C14N2H6SeS [P1]; vdW-DF3-opt2; volume: 11 Å³ per atom
Fe3Hf2Sn [P63/mmc]; DFT-PBEsol; volume: 15 Å³ per atom
Fe12CoNi3 [Pm-3m]; EAM (force field); volume: 12 Å³ per atom
C2MoTaV [R3m]; r²SCAN+SOC; volume: 11 Å³ per atom
Al3GaS2SeTe [Cm]; r²SCAN+D3(BJ); volume: 25 Å³ per atom
double perovskite Ca2NiO6W; DFT-PBEsol; volume: 11 Å³ per atom; vs observed: volume 11.50 Å³/atom (diffraction)
AgAuIn2Nb2 [Amm2]; DFT (r2SCAN); volume: 19 Å³ per atom
Ni5Pd3 [Cmmm]; EAM (force field); volume: 13 Å³ per atom